Computed values

At the DFT (r2SCAN) level, CaIn2P2 in P63/mmc shows a mean electron effective mass of 0.29 electron masses.
According to r2SCAN+rVV10, La2(N2)(CN2) in R-3m has a density of 4.96 g/cm³, an energy above competing phases of 139 meV/atom and a cohesive energy of 6.03 eV/atom.
At the GW (G₀W₀@r2SCAN) level, Li3InP2 in I-42d (start: r²SCAN) shows a calculated band gap of 2.41 eV. Experimentally, Li3InP2 (I41/acd) has a band gap of 1.99 eV (powder, UV-Vis reflectance).
At the DFT (r2SCAN) level, HfTa10O25 in P-4m2 (wavelength: 633, thickness: 10) shows a least plasma energy over polarisations of 0.04 eV, a ratio of the second-greatest to the greatest of the three principal plasma energies of 1, a width of the clear window above the lowest plasmon of 2.51 eV, a reflectance at 633 nm of 29 %, a plasmonic quality −ε1/ε2 at 633 nm of 0.00 and a lightness L* of 35.
At the phonons alone in r2SCAN, at 300 K level, InSn in Pmmm shows a mean free path of electrons at 300 K in r2SCAN of 5.9 nm.
According to DFT (r2SCAN), LaBeO(BO3) in P21/c has a volume of 12.5 Å³ per atom.
At the DFT (r2SCAN) level, AgRhS2 in C2/m shows an electronic permittivity of 14.51, a lowest optical vibration at Γ of 33 cm⁻¹ and a highest vibration at Γ, with the longitudinal shift of 372 cm⁻¹.
At the r2SCAN+rVV10 level, ordered Na0.5Li0.5Te in Pmma shows a net magnetic moment of 0.00 μB per atom.
According to r2SCAN+rVV10, BaPd2As2 in P4/mmm has a volume of 21.8 Å³ per atom.
At the r2SCAN, from the optical spectrum level, MoPt in Pmma shows a plasma energy of the free electrons of 5.22 eV.
According to optB86b-vdW, Sn3Se2I2 in R-3m has a density of 5.61 g/cm³ and an energy above competing phases of 12 meV/atom.
According to DFT (r2SCAN), Pt9Si in Cmmm has a formation energy of -0.17 eV per atom.
At the DFT (r2SCAN) level, ThZn2Al2 in I4/mmm shows a density of 7.30 g/cm³, a cohesive energy of 3.65 eV/atom and a states at Fermi level of 0.30 per eV per atom.
At the DFT (r2SCAN) level, Cs3PdH in Pm-3m shows a highest vibration at Γ, without the longitudinal shift of 642 cm⁻¹, a frequency of the strongest infrared line of 642 cm⁻¹, a share of the strongest infrared line in the strength of all of 95 %, a strength of the strongest infrared line of 4318 km/mol per formula unit and a strength per volume of all the infrared lines of 23.41 km/mol per Å³.
At the DFT (r2SCAN) level, ordered Cd0.5Zn0.5Te in R3m shows an electronic permittivity of 7.74.
According to DD-r2SCANH with spin-orbit coupling, Li5BiO5 in C2/m has a calculated band gap of 4.30 eV.
According to PBEsol, from the optical spectrum, Mg2AuSn2 in P-4m2 (wavelength: 633, thickness: 10) has a plasma energy of the free electrons of 5.73 eV.
At the DFT (r2SCAN) level, Na32PdO15 in P4/mmm shows a formation energy of -1.23 eV per atom.
According to r2SCAN, of the electrons alone, at long wavelengths, Rb2MgSiO4 in I-4 has a refractive index of 1.622 and a birefringence of 0.007.
According to r2SCAN+rVV10, CuBeF4 in P21/c has a formation energy of -2.66 eV per atom.
According to a calculation of effective masses (r2SCAN on HSE06's structure, without spin-orbit coupling), lead(II) tungstate in P2/c has a mean hole mass in r2SCAN of 0.82 mₑ, a density-of-states mass of the electrons of 3.13 mₑ, an electron mass in the lightest direction of 1.03 mₑ, an electron mass in the heaviest direction of 4.09 mₑ, an electrons' distance to the next band at their edge of 0.58 eV and a density-of-states mass of the holes of 1.05 mₑ.
At the DFT-PBEsol level, WRe2B in Cmcm shows a coherence length without defects of 514 nm, a product of λ and the phonons' mean square energy of 298 meV², a London penetration depth without defects of 55 nm and a logarithmic mean energy of the phonons that couple of 18.9 meV.
According to r2SCAN+rVV10, harmonic, Tl2MgBr2Cl2 in I4/mmm has a lowest optical phonon at Γ (negative if imaginary) by r2SCAN of 29 cm⁻¹, a highest phonon at Γ without the LO shift by r2SCAN of 318 cm⁻¹, a lowest phonon among the waves that double the cell (negative if imaginary) by r2SCAN of 11 cm⁻¹, a most imaginary phonon (negative, or 0 if there is none) by r2SCAN of 0 cm⁻¹, a top of the phonon spectrum by r2SCAN of 344 cm⁻¹ and a mean phonon frequency by r2SCAN of 112 cm⁻¹.
According to DFT-PBE, Ba3Ca3HgSn2 in P-62m has a formation energy of -0.53 eV per atom.
At the DFT (r2SCAN) level, Y2Ir2AlGe3 in Immm shows a formation energy of -0.89 eV per atom.
At the DFT (r2SCAN) level, NaBaSiP2 in Fmmm shows a volume of 26.0 Å³ per atom.
According to r2SCAN+D4, LiI3 in R32 has a net magnetic moment of 0.00 μB per atom.
According to PBEsol with the coupling to phonons, CaRu2P2 in I4/mmm has a Sommerfeld coefficient γ of 4.06 mJ/(mol K²).
According to DFT (r2SCAN), Li3Pd2ZnSi2 in R3m has a formation energy of -0.49 eV per atom.
At the r2SCAN+rVV10 level, KGeBrCl2 in P21/m shows a volume of 28.8 Å³ per atom.
At the r2SCAN+rVV10 level, ThNI in P4/nmm shows a density of 7.92 g/cm³, an energy above competing phases of -370 meV/atom and a cohesive energy of 6.29 eV/atom.
According to r2SCAN+rVV10, cesium hexabromoselenate(IV) in Fm-3m has a calculated least direct gap of 2.27 eV.